Calculated properties

- KIr2Ge2 [#139]: DFT-r2SCAN crystallographic density D_x 9.57 g cm⁻³, formation energy with respect to competing phases 4 meV/atom, cohesive energy per atom 4.93 eV/atom, DOS at E_F 0.40 per eV per atom
- Cu2MnSi [#139]: DFT-r2SCAN maximum atomic magnetic moment μ_max 3.42 μ_B, spontaneous magnetization 0.84 T, modulus of the electron spin polarization P(E_F) 33 %
- RhIrO4 [#13]: DFT-r2SCAN atomic volume 10 Å3/atom
- Ba3MoN3 [#176], wavelength: 633, thickness: 10: r2SCAN+rVV10 (remark: only rough, in a semimetal) intermediate-to-maximum principal plasma frequency ratio 0.13
- silver iron sulfide [#122]: DFT-HSE06 calculated band-gap energy 1.9 eV [experiment: AgFeS2 (I-42d): band gap = 0.88 eV (nanostructure, optical measurements on nanowire ensembles)]
- SnPoF6 [#225]: DFT-r2SCAN formation energy from the elements -2.3 eV/atom
- Zr4N3H [#221]: anisotropic Eliashberg theory in PBEsol T_c (aniso. Eliashberg) 8.2 K
- Li4MnVO8 [#216]: DFT-r2SCAN crystallographic density D_x 3.13 g cm⁻³, formation energy with respect to competing phases 109 meV/atom, cohesive energy per atom 4.69 eV/atom
- RbMnAs [#129]: DFT-HSE06 calculated band-gap energy 1.7 eV
- UGeV2O10 [#15]: r2SCAN, of the electrons alone, at long wavelengths n 2.301, optical birefringence 0.253
- Cs2ZnTiSe4 [C222]: r2SCAN+rVV10 atomic volume 30 Å3/atom
- AlSiTe3 [#148]: DFT-r2SCAN crystallographic density D_x 4.78 g cm⁻³, cohesive energy per atom 3.35 eV/atom
- RbTiF5 [#12]: DFT-HSE06 calculated smallest direct band-gap energy E_g,dir 6.43 eV
- LiBF4 [Pna21]: DFT-r2SCAN calculated smallest direct band-gap energy E_g,dir 9.78 eV
- Na5In2S2 [#63]: r2SCAN+rVV10 solar-weighted absorptance of a planar surface 49 %, LSPR quality factor −ε′/ε″ (λ = 633 nm) 0.49, optical reflectivity at a wavelength of 633 nm 56 %, daylight transmittance at a film thickness of 10 nm 60 %, polarization-dependent reflectance difference (633 nm) 41 points, intermediate-to-maximum principal plasma frequency ratio 0.95
- SrZr3N4 [#166]: PBEsol, quasi-harmonic to first order mean linear CTE (300–1000 K, PBEsol) 8.8 ppm/°C, α_L (directional mean, 300 K, PBEsol) 7.6 ppm/°C, average Grüneisen parameter at 300 K (PBEsol) 1.79